First-principles data

Calculations on rutile HfO2 (P42/mnm, No. 136) with HSE06 yield a calculated energy gap of 5.63 eV. Experimentally, HfO2 (monoclinic, P21/c) has a band gap of 5.7 eV.
Calculations on ScNb3O9 (C2/c) with PBE0 yield a calculated energy gap of 6.01 eV.
With HSE06, we obtain for CuAu-ordered InGaSb2 (P-4m2) a calculated energy gap of 0.39 eV. When Ga0.5In0.5Sb (alloy, F-43m) is measured, the band gap is 0.34 eV.
Calculations on MoRu5Ca24O36 (P-3, No. 147) with HSE06 yield a calculated energy gap of 0.37 eV.
With HSE06, we obtain for BiSr2H (P4/nmm, No. 129) a calculated energy gap of 1.30 eV.
Calculations on Ba3IrO5 (P4/mmm) with r2SCAN yield a calculated energy gap of 0.00 eV.
With PBEsol, we obtain for NbTa5C6 (C2/m, No. 12) a calculated energy gap of 0.00 eV.
Calculations on W4RuSn3Cu24S32 (I-42m, No. 121) with HSE06 yield a calculated energy gap of 0.50 eV.
With DD-RSH-CAM with spin-orbit coupling, we obtain for InCuSiSe4 (I-4, No. 82) a calculated energy gap of 2.62 eV.
With HSE06, we obtain for MgZnO2 (Pmc21) a calculated energy gap of 3.86 eV. In experiments on Mg0.5Zn0.5O (alloy), the band gap is 4.5 eV (film).
Calculations on ZrBi2O5 (Pnma, No. 62) with r²SCANh yield a calculated energy gap of 2.49 eV.
Calculations on BaCuSeF (P4/nmm) with DD-r²SCANH with spin-orbit coupling yield a calculated energy gap of 2.92 eV. Experiment gives it a band gap of 3.0 eV (optical measurement).
Calculations on Sn8Ti16O47Te (Cm, No. 8) (start: r²SCAN) with GW (G0W0@r²SCAN) yield a calculated energy gap of 1.81 eV.
Calculations on NiYP (P63/mmc, No. 194) with r2SCAN yield a calculated energy gap of 0.00 eV.
With HSE06, we obtain for GdTl3I6 (C2, No. 5) a calculated energy gap of 3.62 eV.
With r2SCAN, we obtain for Cu6Th5 (Cmmm, No. 65) a calculated energy gap of 0.00 eV.